According to DFT-PBE, a (010) slab of monoclinic As2Sb2S3Te3 (C2/m) (4.0-Å-thick slab) has an ionization potential of 5.30 eV.
At the WC level, a (11-20) slab of trigonal Mg2SrN2 (P-3m1) (7.3-Å-thick slab) shows an ionization potential of 3.40 eV.
At the DFT-PBEsol level, a sheet of AlGaSeS (remark: doubtful) shows an ionization potential of 5.52 eV.
At the DFT-HSE06 level, a (11-20) film of ZnMgSe2 (≈8-Å-thick layer, film plane {110} in the underlying cubic frame, outermost Se exchanged for O) shows an ionization potential of 6.04 eV.
At the DFT-PBE level, a (100) slab of tetragonal hafnium titanate (P-42_1m) (4.8-Å-thick slab) shows an ionization potential of 7.76 eV.
Experiment gives the (110) surface of GaP (F-43m) an ionisation energy of 6.01 eV ((110) face). At the DFT-PBE level, a (110) slab of zinc-blende gallium(III) phosphide (5.8-Å-thick slab) shows an ionization potential of 5.44 eV.
At the DFT (LDA) level, a sheet of monoclinic tungsten sulfoselenide (C2/m) (3-layer-thick film) shows an ionization potential of 5.24 eV.
At the DFT-r2SCAN level, a (11-20) slab of α-germanium monotelluride (6.3-Å-thick slab) shows an ionization potential of 5.11 eV.
According to DFT-PBEsol, a (11-20) slab of trigonal zinc tin nitride (P3m1) (3.4-Å-thick slab) has an ionization potential of 5.50 eV.
According to DFT-PBE, a (11-20) slab of rhombohedral strontium nitride fluoride (R-3m) (3.8-Å-thick slab) has an ionization potential of 2.19 eV.
According to DFT-PBEsol, a (11-20) slab of trigonal GaInSb2 (P3m1) (4.5-Å-thick slab) has an ionization potential of 5.09 eV.
At the PBE0@PBE level, a (11-20) slab of rhombohedral Al2PAs (R3m) (7.9-Å-thick slab) shows an ionization potential of 6.33 eV.
At the rev-vdW-DF2 level, a sheet of monoclinic ZnPS3 (C2/m) (1L nanosheet) shows an ionization potential of 6.22 eV.
As measured, GaN (P63mc) has an ionisation energy of 7.5 eV (p-type; sum of electron affinity and band gap). According to DFT-PBEsol, the (10-10) surface of wurtzite GaN (P63mc) (8.3 Å film) has an ionization potential of 5.73 eV.
According to DFT-PBE, a (010) slab of monoclinic BiScLi2S4 (C2/m) (5.7-Å-thick slab) has an ionization potential of 5.03 eV.
At the DFT-PBEsol level, a (100) slab of monoclinic magnesium metagermanate (C2/m) (5.3-Å-thick slab) shows an ionization potential of 6.51 eV.
According to DFT-HSE06, a sheet of monoclinic NbBiS2Se2 (Pm) (1L nanosheet) (remark: doubtful: the step to a band edge, which was taken from another method's bands, may not hold here) has an ionization potential of 5.80 eV.
At the DFT-PBE level, the (010) surface of ScInN2 (Pmmn) (6.9 Å film) shows an ionization potential of 4.04 eV.
Measurements on ZnSe (phase not stated) find an ionisation energy of 6.82 eV (photothreshold). At the HSEsol level, a (10-10) slab of wurtzite zinc(II) selenide (P6_3mc) (13.8-Å-thick slab) shows an ionization potential of 6.33 eV.
According to PBE+D3(BJ), a sheet of BiCaS2F has an ionization potential of 4.97 eV.
According to DFT-r2SCAN, a sheet of rhombohedral TiSSe (R3m) (3-layer-thick film) (remark: doubtful: the smearing may have much effect on the result) has an ionization potential of 6.40 eV.
At the rev-vdW-DF2 level, a sheet of rhombohedral GeSb2STe3 (R3m) (1L nanosheet) (remark: doubtful) shows an ionization potential of 5.42 eV.
In the lab, GeS (orthorhombic (GeS-type, Pnma)) shows an ionisation energy of 5.7 eV (photoemission). According to DFT-HSE06, a sheet of alpha-germanium monosulfide (4-layer-thick film) has an ionization potential of 5.40 eV.
At the DFT-PBE level, a (11-20) slab of alpha-alane (AlH3) (4.5-Å-thick slab) shows an ionization potential of 6.41 eV.